orthorhombic ordered Zr0.5Ti0.5O2 (No. 51) (2:2 superlattice) was studied in RS-DDH, where its calculated bandgap energy equals 3.81 eV. When Zr0.5Ti0.5O2 (alloy, Pbcn) is measured, the band gap is 3.65 eV (diffuse reflectance at room temperature). Within LDA, CsBaSb (P4/nmm) is found to have an electron effective mass of 0.22 m0. An isolated sheet of Sb2S2Te (parallel bilayer, S-on-S stacking) was studied in HSE06+D3, where its E_vac − E_VBM equals 6.13 eV. orthorhombic Sc3SiS2 (No. 71) was studied in SevenNet-0 (machine-learned potential), where its formation energy per atom equals -1.55 eV atom⁻¹. cubic ordered RhAl0.5Ga0.5 (No. 225) (1:1 superlattice) was studied in MS2, where its electronic DOS in a window of about ±0.4 eV centered on the Fermi energy equals 0.375 states/eV per atom. Within PBEsol, hexagonal close-packed aluminium is found to have an electronic DOS in a window of about ±0.4 eV centered on the Fermi energy of 0.424 states/eV per atom, a shear modulus (VRH average) of 23.23 GPa, a modulus of elasticity (Hill average) of 63.48 GPa, a C11 of 121.5 GPa, a C12 of 61.45 GPa and a C13 of 55.78 GPa. In experiments on Al (Fm-3m), the shear modulus is 25.5 GPa (polycrystal, 293 K) and the Young's modulus is 70 GPa (bulk). monoclinic CaZnP (No. 12) was studied in PBEsol, where its speed of sound (shear waves, polycrystal) equals 2.934 km/s and its θD from the mean sound velocity equals 355.6 K. trigonal MgZnPd6Cu4 (No. 164) (1:1 superlattice) was studied in SevenNet-l3i5 (machine-learned potential), where its compression modulus equals 137 GPa. Within PBEsol, orthorhombic diiron carbide (No. 58) is found to have a V/N of 9.1 Å3/atom. rhombohedral Sc2SbS (No. 166) was studied in r2SCAN, where its formation energy per atom equals -1.58 eV atom⁻¹. chalcopyrite cadmium silicon diarsenide was studied in LMBJ, where its orientationally averaged effective hole mass (harmonic average) equals 0.234 m0. monoclinic Sc6BC (No. 10) (1:1 superlattice) was studied in PBEsol, where its formation energy per atom equals -0.12 eV atom⁻¹. Within PBEsol, trigonal InBiTeSe (No. 156) (3:3 superlattice) is found to have a V/N of 29.6 Å3/atom. Within HSE06, trigonal ordered In0.5Ga0.5P (No. 156) (3:3 superlattice) is found to have a V/N of 23.0 Å3/atom. orthorhombic ordered Zr0.5Ti0.5Pd2 (No. 65) was studied in TM (remark: doubtful: it includes the strain energy of another functional's geometry), where its formation energy per atom equals -0.64 eV atom⁻¹. rhombohedral CaPdAlSi (No. 160) was studied in PET-OMat-S (machine-learned potential), where its shear modulus (VRH average) equals 33.27 GPa, its modulus of elasticity (Hill average) equals 85.76 GPa, its C11 equals 151.8 GPa, its C12 equals 74.24 GPa, its C13 equals 31.38 GPa and its C33 equals 81.07 GPa.